Simulation summary

Fe1 N1 (Fm-3m, cubic) by GGA-PBE (remark: not the ground state) => net magnetization 1.11 Bohr magnetons per atom
hexagonal FeSe (P63/mmc, hexagonal), ε_biax = +1.5% in the (0001) plane by revTPSS => net magnetization 1.28 Bohr magnetons per atom
Br6 Cd1 Ni2, two-dimensional (2D) nanosheet, uniaxial ΔL/L0 = -2% along the in-plane direction orthogonal to a shortest lattice vector by LDA => net magnetization 0.44 Bohr magnetons per atom
Mn2Ir3Au3 (P-4m2) by LDA (VWN) => net magnetization 0.91 Bohr magnetons per atom
LiTi2Cr6O13 (R-3) by PBE+U => net magnetization 0.86 Bohr magnetons per atom
O3 Tl1 V1 (Pbcm, orthorhombic) by PBE+U => net magnetization 0.00 Bohr magnetons per atom
Ca1 Mn2 O6 Y1 (Pmn21, orthorhombic) by PBE+U => net magnetization 0.70 Bohr magnetons per atom
La2 Mn1 O6 V1 (P21/c, monoclinic) by r²SCAN => net magnetization 0.60 Bohr magnetons per atom
F2 V1 (P42/mnm, tetragonal), ε_biax = +1% in the (001) plane by GGA-PBEsol => net magnetization 1.00 Bohr magnetons per atom
B1 Fe1 Mo1 (P-62m, hexagonal) by vdW-DF-cx => net magnetization 0.41 Bohr magnetons per atom
β-MnO2 by HSE06 => net magnetization 0.00 Bohr magnetons per atom
Ni2In-type MnPtGa, ferromagnetic order by GGA-PBEsol => net magnetization 1.25 Bohr magnetons per atom; vs lab value: MnPtGa (Ni2In type, P63/mmc): saturation moment per atom 1.05 μB (powder, magnetometry)